Computed values

At the PET-OMAD-S (machine-learned potential) level, cubic Rb₂LiInF₆ [Fm3̄m] (remark: without LO-TO splitting) shows a highest-frequency Γ mode without LO–TO splitting of 481 1/cm.
According to evGW@r2SCAN, monoclinic SiBr₂Cl [C2/m] has a computed bandgap energy of 7.75 eV.
According to HSE06, rhombohedral RbTaO₃ [R3̄] (keeping the KTaO₃ lattice) has a computed bandgap energy of 6.16 eV.
According to LDA, PdIn [Pm-3m] (+2% biaxial strain in the (111) plane) has an atomic volume of 17.2 Å³/atom.
At the PBEsol level, Ag2Al [Cmmm] shows an average DOS within approximately ±0.2 eV of the Fermi level of 0.257 states/eV per atom.
At the r2SCAN+rVV10 level, monoclinic Sr₂SnPbO₆ [Cm] shows an average electron effective mass of 0.37 m0.
At the HSE06 level, rhombohedral NaZr₂BiTe₂ [R3̄m] (at a pressure of 1.5 GPa) shows a lowest zone-center optical phonon frequency (negative if imaginary) of 75.40 1/cm.
At the r2SCAN level, orthorhombic LiMgAlO₃ [Imm2] shows an atomic volume of 8.3 Å³/atom.
At the PBEsol level, tetragonal GeSi₄C₄Sn [I4̄] (remark: without LO-TO splitting) shows a highest-frequency Γ mode without LO–TO splitting of 760 1/cm.
According to r2SCAN, NbAsO5 [P4/n] (remark: doubtful: two programs disagree under PBEsol) has an average lattice thermal conductivity at room temperature of 9.535 W/mK, a κ_L perpendicular to c at room temperature of 11.18 W/mK and a κ_l,avg (300 K, no isotope scattering) of 9.544 W/mK.
At the r2SCAN level, hexagonal Co₃Si [P6₃/mmc] (under uniaxial strain of +1.2% in the [0001] direction) shows a mean transverse strain ε_trans of -0.266 %.
At the HSE06 level, ZrGa2-type TiAl₂ (-3% (100) biaxial strain) (remark: without LO-TO splitting) shows a highest-frequency Γ mode without LO–TO splitting of 390 1/cm.
At the HSE06 level, tetragonal Cs₂ThBr₅I [I4mm] (under uniaxial strain of -1.6% in the [100] direction) (remark: without LO-TO splitting) shows a highest-frequency Γ mode without LO–TO splitting of 188 1/cm.
At the r2SCAN level, tetragonal ordered Cs₁.₅Rb₀.₅S [P4̄m2] (at a pressure of 1 GPa) (remark: without LO-TO splitting) shows a highest-frequency Γ mode without LO–TO splitting of 189 1/cm.
According to DD-RSH-CAM, orthorhombic Pb₂CdS₃ [Immm] (+4.5% biaxial strain in (001), no Poisson relaxation) has a computed bandgap energy of 1.23 eV.
At the LDA level, tetragonal WGeSi [I4mm] shows an average DOS within approximately ±0.2 eV of the Fermi level of 0.156 states/eV per atom, an average band velocity magnitude at E_F of 4.989 10⁵ m/s, a Hill-averaged shear modulus G_H of 172.5 GPa, an E_Hill of 410.5 GPa, a C11 of 400.4 GPa and a C12 of 141.2 GPa.
According to r2SCAN, MgSbS2Cl [C2/m] (remark: doubtful) has an average electron effective mass of 0.43 m0.
At the PBEsol level, tetragonal Ti₃Mo₂Ni [P4/mmm] shows a C33 of 282.8 GPa, a C44 of 28.17 GPa, an isotropic Poisson ratio (VRH) of 0.398, a longitudinal sound velocity v_l (polycrystalline) of 5.566 km s⁻¹, a polycrystalline transverse sound velocity of 2.288 km s⁻¹ and a Debye temperature (elastic) of 315.4 K.
According to OFR2, orthorhombic PtAl₂ [Pnnm] (keeping the PtSi₂ lattice) has an average DOS within approximately ±0.2 eV of the Fermi level of 0.386 states/eV per atom.
At the CHGNet 0.3.0 (machine-learned potential) level, monoclinic YNbO₄ [P2/c] (under uniaxial strain of -2.4% in the [100] direction) shows an energy difference ΔE with respect to the unstrained lattice of 4.289 meV atom⁻¹ and an axial stress under uniaxial loading (tensile positive) of -4.355 GPa.
According to r2SCAN, orthorhombic NbTaGe [Fmmm] has an average DOS within approximately ±0.4 eV of the Fermi level of 0.511 states/eV per atom and a highest Gamma-point phonon wavenumber of the calculated cell of 273.8 1/cm.
Experiment gives AgInS2 (I-42d) a band gap of 1.87 eV (300 K). According to evGW0@r2SCAN, tetragonal AgInS₂ has a computed minimum vertical band gap of 1.476 eV.
According to LDA, rhombohedral YTlSe₃ [R3m] (remark: doubtful: it includes the strain energy of another functional's geometry) has an E_f of -0.99 eV per atom.
At the r2SCAN level, cubic Pd₄In₃GaSn₄ [P4̄3m] shows an average DOS within approximately ±0.4 eV of the Fermi level of 0.361 states/eV per atom, a highest Gamma-point phonon wavenumber of the calculated cell of 176.3 1/cm and a mixing enthalpy with respect to F4̄3m PdInSn and F4̄3m PdGaSn of 5.417 meV atom⁻¹.